Computed values

Task: estimate the PBE0 result for 2H delafossite copper indium oxide (-3.6% biaxial strain in the (0001) plane, other dimensions held).
Answer: calculated band gap 2.72 eV

Q: What does PET-OMat-S (machine-learned potential) give for AgNb2LiO6 in R32?
A: The lowest optical phonon at the zone centre (negative if imaginary) is -192.2 cm⁻¹.

Q: What does SCAN give for TaNbN2 in Imm2 (+3% uniaxial strain along [001])?
A: The calculated band gap is 0.00 eV.

Q: What does HSE06@PBE give for SrPbSn2O6 in P4/mmm?
A: The calculated smallest direct gap is 3.641 eV.

Q: What does PET-OMat-S (machine-learned potential) give for Si6GeSn5 in Cm?
A: The shear modulus (Hill average) is 27.73 GPa, the Young's modulus (Hill average) is 69.49 GPa, the Poisson's ratio (Hill average) is 0.253, the Vickers hardness (empirical estimate) is 4.187 GPa, the longitudinal speed of sound in a polycrystal is 4.569 km/s and the transverse speed of sound in a polycrystal is 2.626 km/s.

Task: estimate the PBE+D3(BJ) result for Mg10GeBi in C2 (at 4.5 GPa).
Answer: density of states within about 0.4 eV of the Fermi level 0.425 states/eV per atom

Task: estimate the GGA-PBE result for a freestanding sheet of Ti2SeTe3 (remark: doubtful).
Answer: electron affinity 5.15 eV

Task: estimate the HSE result for a freestanding sheet of titanium(III) chloride (remark: doubtful: this k-mesh is coarse for a metal).
Answer: electron affinity 4.36 eV

Task: estimate the GGA-PBEsol result for ScInZn3O6 in R3m (+1% uniaxial strain along [11-20]).
Answer: mean electron effective mass 0.26 electron masses

Q: What does PET-OMAD-S (machine-learned potential) give for β-germanium(IV) nitride in P63/m (started as P63)?
A: The formation energy is -0.20 eV per atom.
Experimentally, Ge3N4 (phase not stated) has a formation enthalpy of -0.0917 eV/atom (298 K).

Q: What does PET-OMAD-S+D3(BJ) (machine-learned potential) give for W2S3Se in P3m1?
A: The volume is 17.1 Å³ per atom.

Q: What does GGA-PBEsol give for AgNaO in F-43m?
A: The lattice constant a is 5.585 Å, the density is 5.599 g/cm³, the mean distance to the nearest neighbour is 2.418 Å, the shortest distance from Na to its first shell of neighbours is 2.418 Å and the longest distance from Na to its first shell of neighbours is 2.418 Å.

Task: estimate the GGA-PBE result for fluorite cadmium(II) fluoride in Fm-3m (+2% biaxial strain in the (111) plane, other dimensions held) (remark: without LO-TO splitting).
Answer: highest zone-center phonon frequency 268 cm⁻¹
Experimentally, unstrained CdF2 (Fm-3m) has a highest zone-centre phonon of 315 cm⁻¹ (300 K, Raman scattering).

Q: What does GGA-PBE give for NbLiS3 in R3c (remark: doubtful: the cell is unstable against strain in DFT)?
A: The elastic constant C11 is 78.28 GPa, the elastic constant C12 is 30.63 GPa, the elastic constant C13 is 28.62 GPa, the elastic constant C33 is 77.23 GPa and the elastic constant C44 is -2.24 GPa.

Task: estimate the MACE-MPA-0+D3(BJ) (machine-learned potential) result for AlYSc2O6 in R3.
Answer: shear modulus (Hill average) 79.86 GPa, Young's modulus (Hill average) 208.1 GPa, elastic constant C11 309.0 GPa, elastic constant C12 145.9 GPa, elastic constant C13 108.6 GPa and elastic constant C33 254.2 GPa

Task: estimate the GW (G0W0@PBE) result for ZnMgO2 in P3m1 (+2% biaxial strain in the (0001) plane).
Answer: calculated smallest direct gap 3.345 eV
As measured, ZnMgO2 (alloy, P63mc) has a band gap of 4.5 eV (film).

Task: estimate the GGA-PBEsol result for Sn3Pb3S5Se in Cm (-4.5% biaxial strain in the (001) plane) (remark: doubtful: the cells may differ in a second way, such as a distortion that only some of them made, so their differences needn't come from the stated change).
Answer: energy relative to the unstrained cell 26.39 meV/atom

Task: estimate the GGA-PBEsol result for CoNi3Si8 in C2/m (+1% uniaxial strain along [010], other dimensions held).
Answer: mean distance to the nearest neighbour 2.307 Å, shortest distance from Ni to its first shell of neighbours 2.307 Å and longest distance from Ni to its first shell of neighbours 2.347 Å

Task: estimate the GGA-PBEsol result for silver(I) sulfide in Cmcm (-1.5% biaxial strain in the (001) plane, other dimensions held).
Answer: mean distance to the nearest neighbour 2.415 Å, shortest distance from Ag to its first shell of neighbours 2.404 Å and longest distance from Ag to its first shell of neighbours 2.595 Å

Task: estimate the vdW-DF result for Pb3ZrSn2O9 in Pmm2.
Answer: mean electron effective mass 0.36 electron masses

Q: What does rVV10 give for β-tin(II) selenide?
A: The volume is 28.2 Å³ per atom.
When SnSe (Fm-3m) is measured, the volume is 27.27 Å³/atom (diffraction).

Q: What does GGA-PBEsol give for TaNbCN in P3m1 (remark: without LO-TO splitting)?
A: The highest zone-center phonon frequency is 687 cm⁻¹.

Q: What does GGA-PBE give for Si3Ge2Sn in Imm2 (+1% biaxial strain in the (001) plane)?
A: The energy relative to the unstrained cell is 1.746 meV/atom and the mean in-plane stress, positive in tension is 1.206 GPa.

Q: What does revPBE give for a freestanding sheet of chromium ditelluride?
A: The density of states within about 0.2 eV of the Fermi level is 0.607 states/eV per atom, the spin polarisation near the Fermi level is 66.12 % and the largest spin moment on one atom is 2.787 μB.